DFT results

With r2SCAN+rVV10, we obtain for tetragonal PbO (uniaxial strain ε = -0.8% along [100]) (remark: without LO-TO splitting) a highest zone-center phonon frequency of 422 cm⁻¹. Calculations on orthorhombic HgCd2S2Se [No. 44] with PET-OMAD-S (machine-learned potential) yield a bulk modulus of 56 GPa. Calculations on InSeF [C2/m] with HSE06+D3(BJ) yield a volume of 20.5 Å³ per atom. Calculations on rhombohedral ordered Mg0.2Cd0.8Se [No. 160] with DFT-HSE06 yield a theoretical smallest direct gap of 1.757 eV. With DFT-r2SCAN, we obtain for monoclinic Ge2BiGaTe5 [No. 8] (lattice parameters set to Ge2BiSbTe5 values) a mean distance to the nearest neighbour of 2.743 Å and a mean distance from the Ga site to its 6 nearest neighbours of 2.998 Å. With SCAN, we obtain for rhombohedral ordered Ga0.25Sc0.75N [No. 166] a theoretical smallest direct gap of 1.949 eV. Calculations on Y2IrGa3 [Cm] with DFT-r2SCAN yield a density of states within about 0.2 eV of the Fermi level of 0.525 states/eV per atom. Calculations on monoclinic ordered Ga0.25Al0.75P0.75Sb0.25 [No. 8] with DFT-HSE06 yield a theoretical smallest direct gap of 1.017 eV. With PET-OMAD-S (machine-learned potential), we obtain for orthorhombic Ag8CuNi [No. 65] ((001) plane strained biaxially by +3%, remaining dimensions unchanged) an energy relative to the unstrained cell of 20.56 meV/atom and a mean in-plane stress, positive in tension of 6.551 GPa. With DFT-PBEsol, we obtain for AuCaBi [F-43m] a density of states within about 0.2 eV of the Fermi level of 0.123 states/eV per atom. With DFT-r2SCAN, we obtain for triclinic Cd2MgZn3Se6 [No. 1] a hole mass (harmonic mean over directions) of 0.312 m_e. With DFT-r2SCAN, we obtain for tetragonal Ba2P [No. 141] (remark: doubtful) a resistivity at 300 K of 99.7 μΩ cm. With DFT-PBEsol, we obtain for tetragonal Ni2Ag2Zn [No. 139] a density of states within about 0.2 eV of the Fermi level of 0.397 states/eV per atom, a shear modulus (Hill average) of 51.05 GPa, a Young's modulus (Hill average) of 137.8 GPa, an elastic constant C11 of 215.9 GPa, an elastic constant C12 of 102.4 GPa and an elastic constant C13 of 141.1 GPa. With HSE06+D3(BJ), we obtain for monoclinic AsSeCl [No. 11] a volume of 23.6 Å³ per atom. With DFT-r2SCAN, we obtain for hexagonal ZrVN2 [No. 174] a resistivity at 300 K of 110.5 μΩ cm. With r2SCAN+D3(BJ), we obtain for Hf3SSe2Te3 [P3m1] (-1.5% biaxial strain in the (0001) plane) (remark: doubtful) an energy relative to the unstrained cell of 4.035 meV/atom. Calculations on trigonal VReS3Se [No. 156] (lattice parameters set to WReS3Se values) with r2SCAN+D3(BJ)+SOC (remark: doubtful: the cells may be in different spin or electronic states, so their differences needn't come from the stated change) yield a density of states within about 0.2 eV of the Fermi level of 0.502 states/eV per atom. With DFT-PBEsol, we obtain for orthorhombic Fr2CuAgO4 [No. 38] a transverse speed of sound in a polycrystal of 1.343 km/s and an elastic Debye temperature of 156.6 K. With DFT-PBEsol, we obtain for Rh2Sn3Pb [Fmm2] (at 3 GPa) a density of states within about 0.2 eV of the Fermi level of 0.396 states/eV per atom. With SevenNet-l3i5 (machine-learned potential), we obtain for rhombohedral Ag3LuBr6 [No. 146] a shear modulus (Hill average) of 4.37 GPa, a Young's modulus (Hill average) of 12.58 GPa, an elastic constant C11 of 43.04 GPa, an elastic constant C12 of 32.22 GPa, an elastic constant C13 of 28.16 GPa and an elastic constant C33 of 42.69 GPa. Calculations on monoclinic LiAgO2 [No. 15] with DFT-HSE06 (remark: without LO-TO splitting) yield a highest zone-center phonon frequency of 605 cm⁻¹. With DFT-PBEsol, we obtain for SrPdCuGe2 [I-4m2] (remark: without LO-TO splitting) a highest zone-center phonon frequency of 215 cm⁻¹. Calculations on trigonal ZrVNbN3 [No. 156] with MACE-MPA-0 (machine-learned potential) yield a volume of 10.7 Å³ per atom. Calculations on BaYbB2O6 [R-3] with DFT-r2SCAN (remark: doubtful: differences from other cells or methods may come from unequal k-meshes, smearings or other settings) yield a lowest optical phonon at the zone centre (negative if imaginary) of 66.14 cm⁻¹. Calculations on L1₁-ordered PtCu with TPSS yield a density of states within about 0.2 eV of the Fermi level of 0.420 states/eV per atom and a mean Fermi velocity of 7.535 10⁵ m/s. With M11, we obtain for YCuTe2 [P3m1] a theoretical band gap of 5.67 eV. In the lab, YCuTe2 (low-temperature trigonal, P-3m1) shows a band gap of 0.6 eV (ceramic). Calculations on Ta2NbPd6Al3 [Cmmm] with DFT-PBEsol yield a formation energy of -0.62 eV per atom. With DFT-HSE06, we obtain for monoclinic TaVSi2 [No. 10] a theoretical band gap of 0.00 eV. Calculations on tetragonal RuPt2CuAl2 [No. 115] with PET-MAD-S 1.6 (machine-learned potential) (remark: without LO-TO splitting) yield a highest zone-center phonon frequency of 333 cm⁻¹. With optB88-vdW, we obtain for Cs2PoI6 [I4/m] a mean electron effective mass of 0.28 electron masses. With DFT-PBEsol, we obtain for Ta2SiGe3 [P3m1] a theoretical band gap of 0.00 eV. Experimentally, TaGe1.5Si0.5 (alloy) has a band gap of 0 eV (metallic, no gap). With DFT-r2SCAN, we obtain for Ag2SnGeTe4 [Fmm2] a volume of 32.6 Å³ per atom.